Calculated properties

Calculations on Al6Ba4O12Te (I-43m) with r2SCAN+rVV10 yield a bulk modulus of 91 GPa.
Calculations on spinel MgO4Rh2 (Fd-3m) with r²SCAN yield a formation energy of -1.51 eV per atom.
With r²SCAN, we obtain for Ga3MnRu2 (P4/mmm) a shear modulus of 78 GPa and a Young's modulus of 202 GPa.
Calculations on TaNi (Cmcm) with r²SCAN yield a net magnetic moment of 0.00 μB per atom.
With r²SCAN, we obtain for B8Cr3NiO24Ru4 (P1) a formation energy of -2.06 eV per atom.
With r2SCAN+rVV10, we obtain for As2BaBe2 (P-3m1) a formation energy of -0.68 eV per atom.
With r²SCAN, we obtain for CsCu6O8 (Immm) a formation energy of -0.73 eV per atom.
With r2SCAN+U, scaled to measurement, we obtain for cubic magnesium fluorozirconate (ion: Mn2+) an energy of Mn²⁺'s emission from r2SCAN+U of 2.09 eV.
With r²SCAN, we obtain for the (230) surface of ScGa3N4 (Pmn21) a surface energy of 1.74 J/m².
When BaI2 (Pnma) is measured, the volume is 42.18 Å³/atom (diffraction). Calculations on BaI2 (barium diiodide) (Fm-3m) with HSE06 yield a volume of 47.9 Å³ per atom.
Calculations on Br5S3Sb3Sr(001) (P1) with r2SCAN+rVV10 (remark: may be polar) yield a surface energy of 0.29 J/m².
With r2SCAN+rVV10, we obtain for RbRhS2(10-14) (R-3m) a surface energy of 0.60 J/m².
With r²SCAN, we obtain for AlCaO6SrTa(211) (F-43m) a surface energy of 1.70 J/m².
With r²SCAN, we obtain for Co2Nb2Sn (P4/mbm) a formation energy of -0.09 eV per atom.
Calculations on the (100) surface of GaGeO2(AsO4) (C2) with r2SCAN+rVV10 (remark: a learned potential puts a cut that couldn't be used 0.86 J/m² lower) yield a semilocal ionisation energy of 8.30 eV and a semilocal electron affinity of 4.64 eV.
Calculations on H5Li4Rh (I4/m) with r2SCAN+rVV10 yield a calculated band gap of 0.00 eV.